Calculated properties

carbon disulfide (Pnma), at 1.5 GPa
functional: MACE-MPA-0+D3(BJ) (machine-learned potential)
remark: doubtful: it relaxed to a cell whose proportions differ from the given one's by over 8%
lowest optical phonon at the zone centre (negative if imaginary): 47.73 cm⁻¹

CaCdGa$_{3}$ (I$\bar{4}$m2)
functional: PBEsol
lowest optical phonon at the zone centre (negative if imaginary): 55.97 cm⁻¹

LaZrNi$_{2}$Ge$_{2}$ (P$\bar{3}$m1)
functional: LDA
density of states within about 0.2 eV of the Fermi level: 0.605 states/eV per atom

MgPd2Ag (P4/mmm)
functional: MACE-MPA-0 (machine-learned potential)
bulk modulus: 108 GPa

Lu6Zn4CdSi (Cmmm)
functional: PBEsol
energy of formation: -0.4 eV per atom

beta-lutetium pyrosilicate, at 4.5 GPa
functional: TM
computed smallest direct gap: 4.571 eV
experimental value: Lu2Si2O7 (C2/m) at ambient pressure: optical gap = 7.15 eV (10 K, exciton peak in synchrotron VUV luminescence excitation)

Mn$_{6}$O (P$\bar{3}$1m), -2.25% uniaxial deformation along [11$\bar{2}$0]
functional: CHGNet 0.3.0 (machine-learned potential)
remark: doubtful: it relaxed to a cell whose proportions differ from the given one's by over 8%
energy relative to the unstrained cell: 2.326 meV/atom
uniaxial stress, positive in tension: -3.470 GPa

Pd$_{2}$Au$_{8}$InSn (P$\bar{1}$), -2.25% equibiaxial strain in (001)
functional: r2SCAN
volume: 18 Å³ per atom

GaAl$_{2}$B$_{2}$P$_{5}$ (R3m), at the lattice parameters of GaAl$_{2}$B$_{2}$As$_{5}$
functional: PBEsol
median energy of the optical transitions: 4.363 eV

Pb$_{3}$Si$_{13}$ (R3m), at 4 GPa
functional: r2SCAN
change in volume: -4.832 %

WIr$_{7}$ (Fm$\bar{3}$m)
functional: PET-OMat-S (machine-learned potential)
bulk modulus: 345 GPa

Ni2In-type Mn2Sn (P63/mmc), spins ferromagnetic
functional: PBEsol
lattice constant a: 4.426 Å
lattice constant c: 5.369 Å
density: 8.335 g/cm³
mean distance to the nearest neighbour: 2.598 Å
experimental value: Mn2Sn (B8, P63/mmc): a = 4.39, c = 5.46 Å